Compound & Space group & Case & Method & Remark & Ionization potential [eV] & expt. \\
\hline
GeSi3C3Sn & P3m1 & (11-20) slab, 8.3 Å thick film & LDA & - & 4.66 & - \\
HPbOBr & Pnma & (100) surface, 10.9 Å film & LDA & - & 6.82 & - \\
3R-WS2 & R3m & sheet, 5 layers & vdW-DF-cx & doubtful & 5.18 & WS2 (R3m): ionisation energy 5.74 eV (film, 1 layer) \\
PtTe2 & - & Bi substituting for Pt in a sheet, 1 in 12 & PBEsol & - & 4.80 & - \\
ordered Sn0.5Ge0.5Se0.5Te0.5 & R3m & (11-20) slab, 4.2 Å thick film & HSE06@PBE & - & 4.91 & - \\
MgPbO3 & R3c & (11-20) slab, 10.8 Å thick film & rev-vdW-DF2 & - & 7.17 & - \\
AgInTe2 & R3m & (11-20) slab, 7.0 Å thick film & LDA & - & 5.18 & - \\
ordered InSe0.5S0.5 & P3m1 & 2D sheet, 3 layers thick & LDA & doubtful & 6.03 & - \\
GeI2 & R-3m & 2D sheet, 2 layers thick & rev-vdW-DF2 & - & 5.99 & - \\
Ga2AlAs2Sb & P3m1 & (11-20) slab, 8.3 Å thick film & PBE+D3(BJ) & - & 4.90 & - \\
KScBr4 & Cmmm & (010) slab, 10.6 Å thick film & PBE & - & 6.80 & - \\
CsMgCl3 & P6_3/mmc & (10-10) slab, 6.2 Å thick film & PBEsol & - & 6.22 & - \\
orthorhombic ZnSiN2 & Pna21 & (010) surface, 15.8 Å film & HSE06@PBE & - & 7.11 & - \\
polar orthorhombic ZrO2 & - & (100) slab, 10.5 Å thick film & r2SCAN & - & 7.59 & - \\
SrSnMoO6 & P312 & (11-20) slab, 5.3 Å thick film & HSE06@PBE & - & 8.34 & - \\
SnSO4 & Pnma & sheet, 1 layer & rev-vdW-DF2 & - & 8.36 & - \\
La2O2Se & P-3m1 & (11-20) slab, 6.1 Å thick film & PBEsol & - & 4.00 & - \\
HgTe & - & thin film exposing the (110) face, ~12 Å thick & PBEsol & - & 4.83 & - \\
CdZn2Se3 & P6_3mc & (10-10) slab, 3.5 Å thick film & r2SCAN & - & 5.78 & - \\
rock-salt MgSe & - & (110) slab, 5.8 Å thick film & PBE & - & 4.55 & - \\
wurtzite AlN & - & (10-10) slab, 5.4 Å thick film & HSE06@PBE & - & 6.60 & AlN (P63mc): ionisation energy 9.5 eV (air-exposed epitaxial film, unchanged after sputter and anneal, synchrotron ARUPS) \\
Al3As2Sb & P3m1 & (11-20) surface, 8.3 Å film & PBEsol & - & 5.13 & - \\
α-cristobalite SiO2 & P43212 & (001) surface, 8.8 Å film & HSE06@PBE & - & 9.46 & SiO2 (amorphous): ionisation energy 9.4 eV \\
Na6SbBi & P-6m2 & (11-20) surface, 10.7 Å film & HSE06 & - & 3.67 & - \\